DFT-PBEsol gives Hg2WMoN4 in No. 187 an average volume per atom of 12.6 Å^3/atom.

vdW-DF3-opt2 gives HfZrAu2 in P4mm an average volume per atom of 19.4 Å^3/atom.

In experiments on unstrained YVO4 (I41/amd), the static permittivity is 9.9 (polycrystal, microwave dielectric measurement). DFT-PBEsol gives scheelite-type YVO4 (-3% (100) biaxial strain, out-of-plane dimension fixed) a static dielectric constant κ of 15.9.

DFT-PBEsol gives RbMgAgTe2 in No. 119 (ε_[001] = -1%, uniaxial) a static dielectric constant κ of 11.3.

DFT-r2SCAN predicts that K2PbZrTe4 in P2/m has a frequency of the lowest Γ-point optical mode (negative values denote imaginary frequencies) of 39.06 1/cm.

BLYP gives CdPdNiIn in No. 216 (lattice fixed to that of MgPdNiIn) a magnetization M of 0.00 μB/atom.

PBEsol+DMFT gives Mg2TiSn in No. 123 a largest persistent d-electron local moment in the paramagnet of 0.678 Bohr magnetons, a largest instantaneous d-shell moment m_inst of 1.883 Bohr magnetons and a quasiparticle mass enhancement of 1.603.

r2SCAN+D3(BJ) gives ZrTi3N2 in No. 38 a mean density of states in a window of roughly ±0.2 eV centred on EF of 0.458 states/eV per atom.

When InTe (tetragonal, I4/mcm) is measured, the density is 6.29 g/cm³. DFT-r2SCAN predicts that InTe in Immm has a ρ of 6.677 g/cm³, an average nearest-neighbor distance ⟨dNN⟩ of 2.895 Å, an a-axis length of 4.462 Å, a unit-cell edge length b of 4.465 Å, a c-axis length of 12.10 Å and a mean Te-site bond distance (CN = 3) of 3.075 Å.

HISS+SOC gives Ga5P2As2Sb in No. 119 a computed band gap of 1.46 eV.

Hartree-Fock predicts that Ga2S2Se in No. 9 (biaxial ε∥ = -2%, (001) plane) (remark: without LO-TO splitting) has a maximum zone-center phonon frequency (no LO-TO splitting) of 432 1/cm.

When unstrained PdTe (P63/mmc) is measured, the volume is 21.17 Å³/atom (diffraction). DFT-HSE06 predicts that kotulskite (PdTe) in No. 194 (ε_[1-100] = +2.4%, uniaxial) has an average volume per atom of 21.4 Å^3/atom.

r2SCAN-L gives Ca2CuZn3 in No. 166 a mean density of states in a window of roughly ±0.2 eV centred on EF of 0.536 states/eV per atom.

In experiments on CuAlO2 (R-3m), the thermal conductivity is 3.5 W/(m K) (delafossite, 298 K, bulk material) and the thermal conductivity is 3.5 W/(m K) (delafossite, 298 K). DFT-PBEsol predicts that 3R-CuAlO2 has a frequency of the lowest Γ-point optical mode (negative values denote imaginary frequencies) of 152.2 1/cm, a κl,avg (300 K) of 61.15 W m⁻¹ K⁻¹, a κ_lat ⊥ c at 300 K of 55.36 W m⁻¹ K⁻¹, a lattice contribution to the c-axis thermal conductivity at 300 K of 72.74 W m⁻¹ K⁻¹ and a mean κ_lat of the monoisotopic crystal at T = 300 K of 62.02 W m⁻¹ K⁻¹.

DFT (LDA) predicts that ScInAlN3 in No. 156 has an electron effective mass of 0.52 m₀.

DFT-r2SCAN predicts that Si2Ge3C in Cm has a mean density of states in a window of roughly ±0.2 eV centred on EF of 0.061 states/eV per atom.

MACE-MPA-0 (machine-learned potential) gives PdNiSi2 in No. 31 a bulk modulus K of 159 GPa.

MACE-MPA-0 (machine-learned potential) gives TaRhIrAl in No. 47 a Hill shear modulus of 79.03 GPa, a polycrystalline Young's modulus (Hill) of 215.7 GPa, a Poisson's ratio from the Hill-averaged bulk and shear moduli of 0.364, a longitudinal wave speed cL in a polycrystal of 5.160 km s⁻¹, a speed of sound (shear waves, polycrystal) of 2.383 km s⁻¹ and a Debye temperature ΘD from the average sound velocity of 324.0 K.

PET-OMat-S (machine-learned potential) predicts that CaAs2O6 in No. 162 has an average volume per atom of 12.0 Å^3/atom.

DFT-PBEsol predicts that Ga2SeTe2 in No. 9 (biaxial ε∥ = -1.5%, (010) plane) has an average volume per atom of 28.3 Å^3/atom.

DFT (LDA) gives Ca2MgSe3 in No. 164 an E_form of -1.81 eV/atom.

MACE-MPA-0 (machine-learned potential) gives BiSbO4 in No. 88 (remark: doubtful: the cell is unstable against strain in DFT) a C11 of 187.5 GPa, a C12 of 131.7 GPa, a C13 of 78.27 GPa, a C33 of 148.5 GPa and a C44 of 25.69 GPa.

DFT (LDA) gives Mg2Cd2HgTe5 in R3m an electron effective mass of 0.05 m₀.

DFT-PBEsol predicts that Mo5W in No. 123 (lattice fixed to that of Ta5W) has a phonon resistivity ρph perpendicular to c at T = 300 K of 9.854 μΩ cm, a c-axis electron-phonon resistivity at 300 K of 10.66 μΩ cm, an electron-phonon coupling parameter of 0.510 and an average distance an electron travels between collisions at 300 K of 8.759 nm.

DFT-HSE06 predicts that Na2BaPtO4 in No. 119 (remark: doubtful) has a computed smallest direct gap of 0.526 eV.

MS0 predicts that TaTi2Al4 in No. 139 has a mean density of states in a window of roughly ±0.2 eV centred on EF of 0.527 states/eV per atom.

QSGW gives NaMg4Sb3 in No. 123 (at a pressure of 2 GPa) a computed smallest direct gap of 1.294 eV.

DFT-r2SCAN predicts that Ga7AlN8 in No. 160 has a frequency of the lowest Γ-point optical mode (negative values denote imaginary frequencies) of 61.53 1/cm, a κl,avg (300 K) of 129.8 W m⁻¹ K⁻¹, a κ_lat ⊥ c at 300 K of 147.7 W m⁻¹ K⁻¹, a lattice contribution to the c-axis thermal conductivity at 300 K of 93.94 W m⁻¹ K⁻¹ and a mean κ_lat of the monoisotopic crystal at T = 300 K of 154.7 W m⁻¹ K⁻¹.

rVV10 gives TiPtS3Te in No. 156 a bulk modulus K of 42 GPa.

As measured, SrMoO4 (I41/a) has a volume of 14.71 Å³/atom (diffraction). r2SCAN+rVV10 predicts that scheelite-type SrMoO4 has an average volume per atom of 14.4 Å^3/atom.

DFT (LDA) predicts that In4NAs2Bi in P3m1 has an average volume per atom of 26.1 Å^3/atom.

DFT-PBEsol predicts that TlSiO3 in P-31m has a bulk modulus K of 97 GPa.